First-principles data

SnSSe (space group P3m1); HSE06@PBE; calculated maximum bandgap in the neighbourhood of the Fermi energy 0.946 eV; calculated electronic gap between occupied and empty levels 0.946 eV [experimental value: SnSSe (alloy, P-3m1): band gap = 1.59 eV (nanostructure, diffuse reflectance)]
InGa2Al5N8 (space group P-42m), neutral Ga_Al (site 2 of 2), 32-atom cell; HSE06@PBE; calculated maximum bandgap in the neighbourhood of the Fermi energy 3.530 eV; calculated electronic gap between occupied and empty levels 3.530 eV
MgZnO2 (space group P4/mmm), under -1.5% of biaxial strain in the (001) plane; r2SCAN0; calculated maximum bandgap in the neighbourhood of the Fermi energy 4.849 eV; calculated electronic gap between occupied and empty levels 4.849 eV [experimental value: MgZnO2 (alloy, P63mc): band gap = 4.5 eV (film)]
GeSi5 (space group P3m1); GFN1-xTB (tight binding); calculated maximum bandgap in the neighbourhood of the Fermi energy 0.387 eV; calculated electronic gap between occupied and empty levels 0.387 eV
Na2LiSbO4 (space group P-6m2), Zn_Li, under -1% of biaxial strain in the (0001) plane (on the ordered crystal's own axes), 1 in 4; PBE+D3(BJ); calculated maximum bandgap in the neighbourhood of the Fermi energy 0.218 eV; calculated electronic gap between occupied and empty levels 0.000 eV
Li4PH (space group C2/c); LDA; calculated maximum bandgap in the neighbourhood of the Fermi energy 1.062 eV; calculated electronic gap between occupied and empty levels 1.062 eV
WMoS2Se2, Cl_Se in a sheet, under +2.25% of biaxial strain in its plane, 25% Cl; revPBE; calculated maximum bandgap in the neighbourhood of the Fermi energy 1.077 eV; calculated electronic gap between occupied and empty levels 0.000 eV
hexagonal diamond Si; HSE06@PBE; calculated maximum bandgap in the neighbourhood of the Fermi energy 0.993 eV; calculated electronic gap between occupied and empty levels 0.993 eV [experimental value: band gap = 1.2 eV (4-layer polytype, optical transmission)]
w-BN (space group P63mc), Hg substituting for B, 1 in 18; PBEsol; calculated maximum bandgap in the neighbourhood of the Fermi energy 3.994 eV; calculated electronic gap between occupied and empty levels 0.000 eV [experimental value: undoped BN (hexagonal, P63/mmc): band gap = 5.97 eV (single crystal)]
ReSTe (space group I-4m2); PBE0; calculated maximum bandgap in the neighbourhood of the Fermi energy 1.229 eV; calculated electronic gap between occupied and empty levels 1.229 eV
PbSnO2 (space group P4/nmm), under +1.6% of biaxial strain in the (001) plane; revPBE+D3; calculated maximum bandgap in the neighbourhood of the Fermi energy 0.782 eV; calculated electronic gap between occupied and empty levels 0.782 eV
LaYNb2O8 (space group C2), Hf_Nb (site 2 of 2), 1 in 4; PBE; calculated maximum bandgap in the neighbourhood of the Fermi energy 3.467 eV; calculated electronic gap between occupied and empty levels 0.000 eV